Computed values

| Formula | Symmetry | Method | Shear modulus [GPa] | Young's modulus [GPa] | lab value |
|---|---|---|---|---|---|
| MgFe2O4 | Cmcm | r2SCAN meta-GGA | 78 | 207 | MgFe2O4 (alloy, Fd-3m): shear modulus 80.1 GPa (ultrasonics at 300 MPa) |
| MgCd3Te4 | R3m | r2SCAN meta-GGA | 14 | 37 | - |
| cubic Lu2CdSe4 | Fd-3m | r2SCAN+rVV10 | 20 | 55 | - |
| Ca2Mg3Au9 | C222 | r2SCAN meta-GGA | 28 | 78 | - |
| cubic Zr2RuSb2 | Pn-3m | r2SCAN meta-GGA | 39 | 106 | - |
| orthorhombic Ta2MoSi6 | C222 | r2SCAN+rVV10 | 161 | 383 | - |
| tetragonal BaSr2Ge4Se | I4/mcm | r2SCAN+rVV10 | 27 | 66 | - |
| Y2Ni2O7 | Fd-3m | r2SCAN+U+rVV10 | 118 | 299 | - |
| orthorhombic In4Al2S9 | Cmc21 | r2SCAN+rVV10 | 19 | 48 | - |
| triclinic CsWMoO6F | P1 | r2SCAN+rVV10 | 30 | 74 | - |
| ZnV2O6 | C2/c | r2SCAN+U+rVV10 | 30 | 79 | - |
| trigonal Dy4O5S | P-3m1 | r2SCAN meta-GGA | 62 | 163 | - |
| monoclinic Ba2ZnGa | P21/m | r2SCAN meta-GGA | 13 | 33 | - |
| YAl7N8 | Pmc21 | r2SCAN meta-GGA | 98 | 252 | - |
| monoclinic NaBiS2 (sodium bismuth sulfide) | C2/c | r2SCAN+rVV10 | 25 | 60 | - |
| alpha-diplatinum silicide | - | r2SCAN meta-GGA | 76 | 205 | - |
| orthorhombic BaAgIn4 | Cmcm | r2SCAN meta-GGA | 22 | 56 | - |
| cubic Sr27O26Te | Fm-3m | r2SCAN meta-GGA | 54 | 134 | - |
| tetragonal ZrNbSi2SbSe | P4/nmm | r2SCAN meta-GGA | 89 | 214 | - |
| tetragonal LiMg2AlTe4 | I-42m | r2SCAN meta-GGA | 14 | 37 | - |
| orthorhombic RbAuSe | Cmcm | r2SCAN+rVV10 | 8 | 21 | - |
| monoclinic BaCaU2Pt4 | P2/c | r2SCAN meta-GGA | 26 | 69 | - |
| cubic MnMo2O4 | Fd-3m | r2SCAN+U | 38 | 105 | - |
| tetragonal MgRe2Al | P4mm | DFT (PBEsol) | 108 | 262 | - |